In2AlSbAs2 (Imm2) was studied in WC (remark: without LO-TO splitting), where its ω_max(Γ) equals 337 cm-1.

cubic CaF2 was studied in DFT-r2SCAN (remark: without LO-TO splitting), where its ω_max(Γ) equals 330 cm-1. When it is measured, the highest zone-centre phonon is 320 cm⁻¹ (fluorite, Raman spectroscopy).